Within PBEsol, ScZrIn (I4mm) is found to have a density of electronic states g(E) within roughly 0.2 eV on either side of the Fermi level of 0.712 states/eV per atom, a mean carrier speed at the Fermi energy of 3.511 10⁵ m/s, a G$_H$ of 39.99 GPa, a modulus of elasticity (Hill average) of 103.8 GPa, a single-crystal elastic constant C11 of 135.1 GPa and a single-crystal elastic constant C12 of 43.35 GPa.
Within r2SCAN+rVV10, the (10-11) surface of Sc4Co2Cu (R-3m) (11.2 Å film) is found to have a density of electronic states g(E) within roughly 0.2 eV on either side of the Fermi level of 0.767 states/eV per atom.
Within LDA, intermetallic NbCu$_2$ (I4/mmm) is found to have a density of electronic states g(E) within roughly 0.2 eV on either side of the Fermi level of 0.729 states/eV per atom and a mean carrier speed at the Fermi energy of 5.600 10⁵ m/s.
Within r2SCAN-L, intermetallic Ca$_2$Au$_2$Al (C2/c) is found to have a density of electronic states g(E) within roughly 0.2 eV on either side of the Fermi level of 0.556 states/eV per atom.
Within optB86b-vdW, Ba2AgO4 (I4/mmm) is found to have a density of electronic states g(E) within roughly 0.2 eV on either side of the Fermi level of 0.248 states/eV per atom.
Within PBEsol, a (010)-oriented surface of titanium silicide (TiSi) (Cmcm) (4.7 Å thick film) is found to have a density of electronic states g(E) within roughly 0.2 eV on either side of the Fermi level of 0.616 states/eV per atom.
The (100) surface of InCu3Au4Sn4 (C2/m) (6.6 Å film) was studied in r2SCAN+SOC (remark: doubtful), where its density of electronic states g(E) within roughly 0.2 eV on either side of the Fermi level equals 0.343 states/eV per atom.
Within HSE12, YMn2Si2 (I4/mmm, tetragonal) is found to have a density of electronic states g(E) within roughly 0.2 eV on either side of the Fermi level of 0.272 states/eV per atom, a spin polarization near the Fermi level of -10.49 % and a maximum site-projected spin moment of 3.594 Bohr magnetons. When it is measured, the ordered moment is 2.4 μB (for Mn, 80 K, neutron powder diffraction).
yttrium zinc silicide (Y$_3$Zn$_2$Si$_4$) (C2/m) was studied in HSE06, where its density of electronic states g(E) within roughly 0.2 eV on either side of the Fermi level equals 0.255 states/eV per atom.
A (110)-oriented surface of intermetallic VPdAu (I4mm) (5.8 Å thick film) was studied in PBEsol, where its density of electronic states g(E) within roughly 0.2 eV on either side of the Fermi level equals 0.897 states/eV per atom.
A (101)-oriented surface of intermetallic MnFe$_2$Ni$_3$ (P4/mmm) (4.8 Å thick film) was studied in PBEsol, where its density of electronic states g(E) within roughly 0.2 eV on either side of the Fermi level equals 1.046 states/eV per atom, its spin polarization near the Fermi level equals -43.29 % and its maximum site-projected spin moment equals 3.389 Bohr magnetons.
A film, in (10$\bar{1}$0) orientation, of scandium indium nitride (Sc$_2$InN) (around 14 Å in thickness, indices relative to the ordered structure's axes, outermost In exchanged for Al) was studied in HSE06, where its density of electronic states g(E) within roughly 0.2 eV on either side of the Fermi level equals 0.480 states/eV per atom.
Within LDA, the (110) surface of Ru2Ir3Zn (P4/mmm) (5.7 Å film) is found to have a density of electronic states g(E) within roughly 0.2 eV on either side of the Fermi level of 1.165 states/eV per atom.
The (001) surface of LaZn2In (Pmma) (15.3 Å film) was studied in PBEsol, where its density of electronic states g(E) within roughly 0.2 eV on either side of the Fermi level equals 0.493 states/eV per atom.
The (100) surface of Ca2Pd6Sb (C2/m) (4.7 Å film) was studied in r2SCAN (remark: doubtful), where its density of electronic states g(E) within roughly 0.2 eV on either side of the Fermi level equals 0.402 states/eV per atom.
Within HSE06, a (11$\bar{2}$0)-oriented surface of hafnium cobalt phosphide (HfCo$_2$P$_2$) (P$\bar{3}$m1) (12.7 Å thick film) is found to have a density of electronic states g(E) within roughly 0.2 eV on either side of the Fermi level of 0.510 states/eV per atom.
The (11-20) surface of AgInSn (R3m) (8.4 Å film) was studied in r2SCAN+SOC, where its density of electronic states g(E) within roughly 0.2 eV on either side of the Fermi level equals 0.352 states/eV per atom.
hafnium silicide (Hf$_8$Si) (I4/mmm) was studied in LDA, where its density of electronic states g(E) within roughly 0.2 eV on either side of the Fermi level equals 0.912 states/eV per atom.
V4InC2As (P-6m2) was studied in HSE06, where its density of electronic states g(E) within roughly 0.2 eV on either side of the Fermi level equals 0.455 states/eV per atom.
Within PBEsol, a (100) film of Ni5Ge (about 11 Å thick) is found to have a density of electronic states g(E) within roughly 0.2 eV on either side of the Fermi level of 1.356 states/eV per atom, a spin polarization near the Fermi level of -42.97 % and a maximum site-projected spin moment of 0.325 Bohr magnetons.
A (100)-oriented surface of intermetallic La$_5$IrGa$_2$ (Pbam) (19.8 Å thick film) was studied in HSE06, where its density of electronic states g(E) within roughly 0.2 eV on either side of the Fermi level equals 0.758 states/eV per atom.
Within r2SCAN, a (100)-oriented surface of antiperovskite Cr$_3$NAs (5.3 Å thick film) (remark: doubtful: the cells may be in different spin or electronic states, so their differences needn't come from the stated change) is found to have a density of electronic states g(E) within roughly 0.2 eV on either side of the Fermi level of 0.243 states/eV per atom, a spin polarization near the Fermi level of 98.51 % and a maximum site-projected spin moment of 2.790 Bohr magnetons.
Within WC, a (001)-oriented surface of intermetallic PtAu (P4/nmm) (8.1 Å thick film) is found to have a density of electronic states g(E) within roughly 0.2 eV on either side of the Fermi level of 1.112 states/eV per atom.
Within HSE06, a (10$\bar{1}$0)-oriented surface of cobalt aluminum germanide (CoAl$_6$Ge$_2$) (P$\bar{6}$2m) (23.0 Å thick film) is found to have a density of electronic states g(E) within roughly 0.2 eV on either side of the Fermi level of 0.205 states/eV per atom.
HfGe2 (Cmcm) was studied in r2SCAN+SOC, where its density of electronic states g(E) within roughly 0.2 eV on either side of the Fermi level equals 0.277 states/eV per atom.
The (110) surface of Ti5Ru4Rh (P4/mmm) (8.6 Å film) was studied in HSE12, where its density of electronic states g(E) within roughly 0.2 eV on either side of the Fermi level equals 0.454 states/eV per atom.
Within HISS+SOC, a (001)-oriented surface of intermetallic WCr (Imma) (12.8 Å thick film) is found to have a density of electronic states g(E) within roughly 0.2 eV on either side of the Fermi level of 0.447 states/eV per atom.
The (110) surface of USb (Pm-3m) (13.0 Å film) was studied in rVV10, where its density of electronic states g(E) within roughly 0.2 eV on either side of the Fermi level equals 1.622 states/eV per atom, its spin polarization near the Fermi level equals 81.63 % and its maximum site-projected spin moment equals 2.631 Bohr magnetons.
The (100) surface of AuAg4In (C2/m) (17.3 Å film) was studied in PBEsol, where its density of electronic states g(E) within roughly 0.2 eV on either side of the Fermi level equals 0.302 states/eV per atom.
A (100)-oriented surface of intermetallic Hf$_2$WGa$_2$ (P4/mbm) (13.8 Å thick film) was studied in PBEsol, where its density of electronic states g(E) within roughly 0.2 eV on either side of the Fermi level equals 0.864 states/eV per atom.
Within PBEsol, intermetallic RhPt$_2$Sn$_4$ (R$\bar{3}$m) is found to have a density of electronic states g(E) within roughly 0.2 eV on either side of the Fermi level of 0.347 states/eV per atom, a G$_H$ of 42.06 GPa, a modulus of elasticity (Hill average) of 113.7 GPa, a single-crystal elastic constant C11 of 173.1 GPa, a single-crystal elastic constant C12 of 117.6 GPa and a single-crystal elastic constant C13 of 90.96 GPa.
uranium silver thallium selenide (UAg$_2$Tl$_2$Se$_4$) (C2/m) was studied in LDA, where its density of electronic states g(E) within roughly 0.2 eV on either side of the Fermi level equals 1.111 states/eV per atom, its spin polarization near the Fermi level equals 99.10 % and its maximum site-projected spin moment equals 1.875 Bohr magnetons.